Calculated properties

1. orthorhombic ScCsO₂ (Pbca): HSE06 theoretical minimum direct band gap 5.50 eV, theoretical band gap with SOC 5.50 eV
2. trigonal Mg₂CaP₂ (P3̄m1): r2SCANh theoretical minimum direct band gap 3.33 eV, calculated density 2.32 g/cm^3, energy above the convex hull of competing phases -111 meV per atom
3. Bi2TiO5 (Pnma): r2SCAN theoretical minimum direct band gap 3.21 eV
4. ullmannite-type IrBiS: HSE06 theoretical minimum direct band gap 1.77 eV
5. rhombohedral ZnSi₂S (R3m): r2SCAN+rVV10 theoretical minimum direct band gap 1.65 eV
6. tetragonal ScAgOSe (P4/nmm): HSEsol theoretical minimum direct band gap 1.98 eV, calculated density 6.40 g/cm^3, energy above the convex hull of competing phases 111 meV per atom
7. rhombohedral Ti₂ScNaO₆ (R3̄): PBE0 theoretical minimum direct band gap 6.16 eV, calculated density 3.24 g/cm^3, energy above the convex hull of competing phases 44 meV per atom
8. triclinic GaHgSi₅As₃ (P1): r2SCAN+rVV10 theoretical minimum direct band gap 1.32 eV
9. cubic ordered BeSe₀.₇₅S₀.₂₅ (P4̄3m): HSE06 theoretical minimum direct band gap 3.43 eV, theoretical band gap with SOC 3.30 eV, calculated density 3.88 g/cm^3, energy above the convex hull of competing phases 12 meV per atom
10. monoclinic Rb₂GaTiAs₃O₁₂ (Cc), no spin: r2SCAN theoretical minimum direct band gap 2.87 eV
11. cubic PF₃ (P2₁3): HSE06 theoretical minimum direct band gap 7.57 eV
12. tetragonal VTiMnO₄ (P4₁22): r2SCAN+U theoretical minimum direct band gap 1.03 eV
13. rhombohedral WLaN₃ (R3c): r2SCANh theoretical minimum direct band gap 2.31 eV, theoretical band gap with SOC 1.99 eV, calculated density 9.38 g/cm^3, energy above the convex hull of competing phases -86 meV per atom [expt.: smallest direct gap 2.2 eV (powder), band gap 1.2 eV (powder)]
14. zinc-blende CuCl (F-43m): optB86b-vdW theoretical minimum direct band gap 0.58 eV [expt.: band gap 3.4 eV]
15. ZnInAl2As3Se (Pm): HSE06 theoretical minimum direct band gap 1.75 eV, theoretical band gap with SOC 1.68 eV, calculated density 4.59 g/cm^3, energy above the convex hull of competing phases 24 meV per atom
16. Rb2PbUO6 (Fm-3m): HSE06 theoretical minimum direct band gap 2.97 eV, calculated density 7.67 g/cm^3, energy above the convex hull of competing phases 44 meV per atom
17. tetragonal AlAgSi₂As₄ (I4̄): HSE06 theoretical minimum direct band gap 1.45 eV
18. rhombohedral AlGaO₃ (R3c): HSE06 theoretical minimum direct band gap 5.97 eV [expt.: AlGaO3 (alloy, R-3c): band gap 6.45 eV (film, XPS energy-loss onset)]
19. hexagonal TiBr₂ (P6₃/mmc): HSE06 theoretical minimum direct band gap 1.59 eV
20. monoclinic TaBeBO₅ (P2₁/c): HSE06 theoretical minimum direct band gap 5.09 eV
21. rhombohedral MgYNaTeSe₂ (R3m): HSE06 theoretical minimum direct band gap 2.44 eV
22. cubic AlBe₄Ir (F4̄3m): HSE06 theoretical minimum direct band gap 1.42 eV, theoretical band gap with SOC 1.05 eV
23. tetragonal MoOF₄ (I4): r2SCAN theoretical minimum direct band gap 4.35 eV
24. tetragonal CuBa₂NSe (P4/mmm): HSE06 theoretical minimum direct band gap 0.81 eV, calculated density 5.89 g/cm^3, energy above the convex hull of competing phases 115 meV per atom
25. orthorhombic AlAuZn₂Te₄ (Pmn2₁): HSE06 theoretical minimum direct band gap 1.81 eV
26. inverse spinel Co₂MgO₄ (Imma): HSE06 theoretical minimum direct band gap 2.54 eV
27. BiSbC3H6Te2Cl2 (Pm): HSE06 theoretical minimum direct band gap 1.53 eV
28. Li2HfTiIr2GeSi (R3m): HSE06 theoretical minimum direct band gap 2.04 eV
29. Pb2Se5 (C2): HSE06 theoretical minimum direct band gap 1.38 eV, theoretical band gap with SOC 1.05 eV
30. hexagonal MoCrN₄ (P6̄m2): HSE06 theoretical minimum direct band gap 0.40 eV
31. tetragonal HgCuAgSiTe₄ (I4̄): HSE06 theoretical minimum direct band gap 0.67 eV
32. triclinic PdTl₂As₄Se₆S₂ (P1̄): r2SCAN+rVV10 theoretical minimum direct band gap 1.15 eV